{"compound": "CmSi2", "space_group": "I41/amd", "method": "DFT-PBEsol", "V/N [A^3/atom]": 18}
{"compound": "Co8Fe4AlSi3", "space_group": "Pm-3m, no. 221", "method": "SevenNet-0 (machine-learned potential)", "V/N [A^3/atom]": 11}
{"compound": "GaSe2", "space_group": "P1", "method": "DFT-PBEsol", "remark": "doubtful: this method may have relaxed the cell to another structure than the given one", "V/N [A^3/atom]": 24}
{"compound": "MgMnIrPt", "space_group": "F-43m, no. 216", "method": "MACE-MPA-0 (machine-learned potential)", "remark": "not the ground state", "V/N [A^3/atom]": 15}
{"compound": "RbO3I", "space_group": "R3m, no. 160", "method": "DFT-PBEsol", "V/N [A^3/atom]": 18, "lab value": "RbO3I (Pm-3m): volume 18.47 Å³/atom (diffraction)"}
{"compound": "Ag4Mg5In", "space_group": "P4/mmm, no. 123", "method": "DFT-PBEsol", "V/N [A^3/atom]": 19}
{"compound": "Hf2RhHg3", "space_group": "P4mm, no. 99", "method": "MS2", "V/N [A^3/atom]": 19}
{"compound": "Zr4MoGe3", "space_group": "I4/mcm, no. 140", "method": "PET-MAD-S 1.6 (machine-learned potential)", "V/N [A^3/atom]": 18}
{"compound": "alpha-ThSi2-type LaSi2", "space_group": "I4_1/amd, no. 141", "method": "DFT (r2SCAN)", "V/N [A^3/atom]": 22}
{"compound": "W2Co3Ag3", "space_group": "Amm2, no. 38", "system": "5 GPa", "method": "MS1", "V/N [A^3/atom]": 14}
{"compound": "Pd2Cu13", "space_group": "P-1, no. 2", "method": "EAM (force field)", "V/N [A^3/atom]": 12}
{"compound": "Sc3Hf2TaPt6", "space_group": "Cmmm, no. 65", "method": "r2SCAN+rVV10", "V/N [A^3/atom]": 18}